V_O point defect at the 180° DW on (010) in o-Hf₀.₅Zr₀.₅O₂ (Pca2_1) (wall propagation by O passage through the cation plane, tetragonal mode flipped with zero polar-layer shift (local Pbca stacking), (001)-layered cations, defect charge +1, 4-fold O site at (0.25, 0.25, 0.25) of the nonpolar prototype cell, areal defect density 1/(53 Å²)) was studied in PBEsol on r2SCAN+rVV10 geometries (remark: not checked against measurements), where its clean-wall barrier for an equal wall area equals 0.729 eV. the gas-phase dissociative ionization e⁻ + SnCl2(PMe3) → SnCl(PMe3) + Cl⁺ + 2 e⁻ was studied in B2GP-PLYP-D3(BJ)//ωB97X-D3(BJ) (remark: not checked against measurements), where its thermochemical threshold at 0 K equals 16.88 eV. Within HSE06, a Si vacancy near the interface of SiO2 on the polar faces of 4H-SiC (5.8 Å into the 4H-SiC from interface 1, the Si face, (0001), of 4H-SiC against SiO2, at a site bonded to 4 C) (remark: one site in one model; this method missed its lab check) is found to have an isotropic hyperfine constant a_iso for C-13 on the atom carrying the most spin, charge state -3 of 150.6 MHz. Within LAK on r2SCAN geometries, an H atom (neighbours In at 1.80 Å (which has 4 O), In at 2.10 Å (5 O); nearest O at 2.54 and 2.78 Å) at an O vacancy holding two H (charge 0; as two H on metals; the missing O was bonded to 2 In and 1 Zn; nearest metals Zn at 1.9 Å, In at 2.0 Å, In at 2.1 Å, In at 3.1 Å and In at 3.4 Å) in amorphous In-Zn oxide (In:Zn = 1:1) (remark: such values missed their lab check, which had only other elements; a learned potential made the glass; includes a lasting rearrangement of the glass) is found to have a nuclear quadrupole coupling constant C_Q of ²H of 0.066 MHz and an asymmetry η_Q of the quadrupole coupling tensor of 0.07. Within HSE06-D3(BJ)//r2SCAN+rVV10, the etch step F2(g) → F (on a further Si) + F (on the site's own Si and its neighbour Si), with the surface's Si-Si parted (the first reaction of F2 near the Si-O back bond of (*O)(*Si)(*SiF)SiF; O inserted in one of its back bonds) on dimer-reconstructed Si(100)-(2×1) surface with each dimer atom capped by one F (1.18 nm² slab cell) (remark: not checked against measurements) is found to have an initial-state adsorption energy E_ads (negative values indicate binding) of -0.05 eV and a reaction energy referenced to the separated reactants of -6.56 eV. Within ωB97M(2)//PBE0-D3(BJ), the gas-phase reaction SiI(CH3)3 → Si(CH2)(CH3)2 + HI (remark: not checked against measurements) is found to have an enthalpy of reaction at 298 K of 312.9 kJ/mol. One NH3 molecule in hydrogenated amorphous silicon carbide (SiC:H) with 42% H (modelled as Si40C44H60) (at one cell's lowest site, centred 1.76 Å from the nearest atom of the undisturbed glass, closest contact H to H 1.82 Å) was studied in PBE0-D3(BJ) on r2SCAN+rVV10 geometries (remark: not checked against measurements; the glass is a bond-switching model), where its E(host + dissolved gas) − E(host) − E(free gas) equals -0.44 eV. an added lithium atom in amorphous SiO₂ of normal density made by bond switching (in charge state +1, mean value across supercells) was studied in r2SCAN+rVV10 on r2SCAN geometries (remark: not checked against measurements; the glass is a bond-switching model), where its ΔE‡ for 10 Å migration from the lowest-energy site equals 0.64 eV. gaseous TaClBr3 (name: tribromochlorotantalum) was studied in PBE0-D3(BJ)//ωB97X-D3(BJ) (remark: not checked against measurements), where its vertical IP equals 7.27 eV, its ionization energy (adiabatic) equals 6.94 eV, its vertical electron affinity equals 1.77 eV, its AEA equals 2.00 eV and its vertical detachment energy of the anion equals 2.35 eV. Within RPBE-D3//r2SCAN+rVV10, SiH4 adsorbed on GaN(0001), with OH on three in four of the top Ga atoms and H2O on the rest (coverage 0.95 per nm², reacted: split into SiOH4 (with OH from the surface, unbound) and H (on Ga), 1 Si-H bond opened) (remark: not checked against measurements; the slab has an unscreened polarization field; the surface is metastable, as it has a lower form; other products may be lower) is found to have an E_ads for reactive adsorption from the gas phase (negative if exothermic) of -0.61 eV. O vacancy with added N near the amorphous HfO₂/amorphous In₃GaZn₂O₈ interface (within non-crystalline HfO₂, 0.1 Å from interface no. 1) was studied in HSE06 (remark: one site in one model; this method missed its lab check), where its a_iso (14N, atom with the most spin, q = 0) equals 21.5 MHz. Within ωB97M-V//ωB97X-D3(BJ), the unimolecular dissociation pathway SnCl₃(OCH₂CF₃)⁻ → OCH₂CF₃⁻ + SnCl₃ in vacuum (remark: not checked against measurements) is found to have a ΔE of dissociation at 0 K of 3.21 eV. Mo at the Hf position (MoHf) in monoclinic hafnia (space group P2₁/c) (spin magnetic moments of 1 and 2 μB in charge states +1 and 0, respectively) was studied in DD-r2SCAN (remark: the host also self-traps holes; such values missed their lab check), where its E_em for hole capture at q = 0 (vertical, if radiative) equals 1.86 eV and its vertical photoionisation energy for hole release from charge state +1 equals 3.95 eV. Within PBE0-D3(BJ)/SMD//B3LYP-D4, Ge–H bond oxidation in GeH(GeH₃)₂-H (Ge cluster model) by aqueous HO₂⁻ (6 additional explicit water molecules, 1 M etchant, single-step oxidation) (remark: this method missed its lab check; the change with temperature is unreliable; ωB97M-V's barriers for Ge and SiGe are far above those from measured etch rates) is found to have a per-bond log10 TST rate (rate in s⁻¹) for 1 M etchant at T = 80 °C of -4.4. Within ωB97M-V/SMD//B3LYP-D4, the third activated complex of the reaction in which an aqueous HF₂⁻ ion breaks the tantalum–oxygen bond of the Ta₂O₅ model compound TaO(OH)₂-OTaO(OH)₂ (3 further explicit waters, etchant at 1 mol/L, a path on which the metal first binds the new group; at this point: 2 H transfers) is found to have a Ta(central)–O(leaving) Wiberg index of 0.78, an IAO partial charge of the central Ta of 2.05 e and an IAO partial charge of the leaving oxygen atom of -0.85 e. an isolated slab with 7 metal-atom layers built from bulk antipolar Pbca Hf₀.₅Zr₀.₅O₂ in the (100) orientation (bare slab with cations ordered in alternating Hf and Zr planes, Miller indices for a 10.0 × 5.2 × 5.1 Å cell) was studied in one-shot HSE06 on r2SCAN+rVV10 orbitals and geometries (remark: not checked against measurements), where its surface energy γ (mean of both faces) equals 1.91 J m⁻², its relative energy ΔE referenced to monoclinic P21/c bulk equals 506.1 meV per cation and its parent bulk phase energy with the monoclinic (P21/c) bulk set to zero equals 54.8 meV per cation. An O atom (of a hydroxyl; neighbours Ga at 1.96 Å (which has 4 O), Zn at 2.03 Å (4 O), Zn at 2.32 Å (4 O); H at 0.974 Å; 0.97 Å from the defect) at an O vacancy holding two H (charge +2; as one H on metal and a hydroxyl; the missing O was bonded to 1 Ga and 3 Zn; nearest metals Zn at 1.8 Å, Zn at 1.9 Å, Zn at 2.7 Å, Ga at 3.1 Å and In at 3.4 Å) in InGaZnO₄ in the amorphous state was studied in r²SCAN (remark: such values missed their lab check; a learned potential made the glass; the sign means little, as η is near 1), where its ¹⁷O quadrupole coupling constant (C_Q) equals -5.33 MHz and its asymmetry η_Q of the quadrupole coupling tensor equals 0.92. Within PBEsol + transition-state theory with r2SCAN vibrations, Ru2Si (space group Pnma) (0.2 at.% excess Si) (remark: the same calculation in r2SCAN missed its lab check on diffusion in compounds; a lower path may exist) is found to have a local Arrhenius slope −k_B ∂ln D/∂(1/T) at 300 °C for net-transport, non-tracer D of Ru along c of 2.67 eV, a log₁₀ of the c-axis Ru diffusivity for net mass transport (not the tracer diffusivity) in cm²/s at 100 °C of -40.6, a log₁₀ of the c-axis Ru diffusivity for net mass transport (not the tracer diffusivity) in cm²/s at 300 °C of -27.9 and a log₁₀ of the c-axis Ru diffusivity for net mass transport (not the tracer diffusivity) in cm²/s at 400 °C of -24.5. Within RPBE//rev-vdW-DF2, NiI2 adsorbed on Ni(111) (remark: the same calculation in rev-vdW-DF2 missed its lab check) is found to have an adsorption energy ΔE_ads (exothermic negative) of -2.50 eV and a formation energy w.r.t. Ni(s) + HI(g) + H₂(g) of -2.11 eV. Within scalar-relativistic LDA, the isolated neutral Be–Bi diatomic system (classical trajectories on the repulsive branch of the lowest potential curve found, at the stated c.m. energy) (remark: not checked against measurements) is found to have a σ_m at 100 eV of 2.76 Å², a σ_m at 300 eV of 1.54 Å², a σ_m at 1000 eV of 0.710 Å² and a σ_m at 3000 eV of 0.309 Å². Tetraisopropoxohafnium adsorbed on a full inhibitor layer of acetylacetone (enol) (bound by Hacac + NH2* → C5H7O2* + NH3; 3.4 per nm²), less one molecule per cell, on amorphous Si₃N₄ surface with 4.3 NH₂ nm⁻² and 4.3 NH nm⁻² (in-plane cell area 1.16 nm²) was studied in r2SCAN+rVV10 (remark: crowded by its periodic images; one patch of a glass that a learned potential made; the slab has a lower form), where its closest Hf···O contact, Hf of the molecule to O of an inhibitor equals 2.26 Å, its precursor Hf height relative to the top of the undisturbed layer (highest heavy atom) equals 2.3 Å and its Q_Bader(adsorbate) equals -0.03 e. the isolated neutral P–Co diatomic system (classical trajectories on the repulsive branch of the lowest potential curve found, at the stated c.m. energy) was studied in scalar-relativistic r2SCAN (remark: not checked against measurements), where its σ_m at 100 eV equals 2.82 Å², its σ_m at 300 eV equals 1.74 Å², its σ_m at 1000 eV equals 0.882 Å² and its σ_m at 3000 eV equals 0.410 Å². Within r²SCAN, a freestanding [111]-oriented nanowire, 1.56 nm in diameter, of IrAl (space group Pm-3m) (74-atom Al₃₇Ir₃₇ repeat unit) is found to have a proportion of bulk bonds up to 3.11 Å long missing from the unrelaxed as-cut structure of 16 % and a proportion of under-coordinated atoms in the unrelaxed, as-cut geometry of 49 %. The reaction [C5H7O2]* + MoO2Cl2 → Cl* + [C5H7O2]MoO2Cl* at a full inhibitor layer of acetylacetone (enol) (bound by Hacac + OH* → C5H7O2* + H2O; 3.6 per nm²), less one molecule per cell, on amorphous Al2O3 with 7.2 OH per nm² (1.11 nm² cell, gas at 10 Pa) was studied in transition-state theory on r2SCAN+rVV10 (remark: not checked against measurements; a surface atom is drawn up, over an unknown barrier; from a constrained structure, not a true saddle; one patch of a glass that a learned potential made; the slab has a lower form; the top may be a constrained point on the way into the layer; with estimated vibrations), where its log10 of the prefactor of the reaction from the adsorbed state in s⁻¹ at 400 °C equals 12.4 and its common logarithm of the forward reaction rate coefficient (per second, from the adsorbed state) at 400 °C equals 8.7. LaCu₂Sn₂ (space group P4/nmm) was studied in r²SCAN, where its unit-cell edge length a equals 4.505 Å and its lattice constant c equals 10.579 Å. As measured, it has a = 4.464, c = 10.509 Å (diffraction). Within HSE06 + Boltzmann transport with a constant relaxation time, Zr₄Al₃ (space group P6/mmm) (relaxed using the r2SCAN functional) (remark: the same calculation in r2SCAN missed its lab check on Hall coefficients for a constant mean free path; may not be converged) is found to have an ordinary Hall effect (OHE) coefficient in a weak a-axis magnetic field at 295 K (negative for electrons) of 0.597 ×10⁻¹⁰ m³/C, an ordinary weak-field Hall coefficient at 295 K with the field along the c axis (negative for electron-like carriers) of 6.29 ×10⁻¹⁰ m³/C and a directionally averaged low-field Hall coefficient R_0 at T = 295 K of 2.50 ×10⁻¹⁰ m³/C. Within HSE06, Mn diffusing interstitially in zinc-blende SiGe (an ordered alloy, path: the lowest for long-range travel, charge +1) (remark: not checked against measurements) is found to have a ΔP_min, lowest principal value of the transition-state elastic dipole tensor less the orientational average of the ground-state one (P > 0 for expansion) of 0.6 eV, a second-largest eigenvalue of the migration dipole tensor P_sad − ⟨P_gs⟩, ground state averaged over its orientations, positive sign for dilation of 1.9 eV and a largest eigenvalue of ΔP_ij = P_ij(saddle) − ⟨P_ij(ground state)⟩ averaged over orientations (positive for lattice expansion) of 6.7 eV. Within HSE06-D3(BJ) on r2SCAN+rVV10 geometries, one Kr atom on free-standing graphene with a six-atom hole (one ring) (remark: r2SCAN+rVV10 missed its lab check on the few such cases measured; partly strain, at r2SCAN+rVV10's lattice constant) is found to have a permeation transition-state energy relative to the gas phase of 0.45 eV and an activation barrier E_a for the physisorbed species to penetrate the sheet of 0.62 eV. Within rev-vdW-DF2//r2SCAN+rVV10, SiH₄ on the clean SrO-terminated tetragonal SrTiO₃(001) surface (associative (non-dissociative) adsorption at 0.83 nm⁻²) (remark: not checked against measurements; the real surface's reconstruction is left out) is found to have an adsorbate binding energy E_b (more negative = stronger binding) of -1.06 eV. Within GGA-PBEsol, the (100) 180° DW in polar Pca21-phase ZrO₂ (under a biaxial strain of -2% in the two directions perpendicular to the polar axis, with the tetragonal pattern kept and the polar layers in register) (remark: not checked against measurements) is found to have a domain wall formation energy per unit area of 219 mJ/m², a domain-wall migration barrier for a one-step shift of the whole wall, with O staying in its cation tetrahedron of 57.0 mJ/m² and a polarization step across the wall, oxygen staying in its cation tetrahedron of 122.0 μC cm⁻². Within r²SCAN, the (110) facet of hafnium nitride (space group Fm-3m) (16.0 Å thick slab, stepped cleavage, 4.52 × 6.40 Å surface cell, Hf atom 0.15 Å below the topmost atom) (remark: r2SCAN probably overstates the clean faces' magnetism) is found to have a Bader charge of 1.98 e, a nearest Hf–N separation of 2.057 Å and a local magnetic moment of 0.02 μ_B. A C atom (bonded to 3 H and C; one of 2 alike) of intact adsorbed iPrOH on bare RuAl(110) (coverage 1.00 per nm²) was studied in RPBE ΔSCF on r2SCAN+rVV10 geometries (remark: not checked against measurements), where its core-level C 1s binding-energy shift (relative to C bonded to 3 H and C in gaseous iPrOH, after adding the adsorbate-free surface's work function) equals -1.15 eV.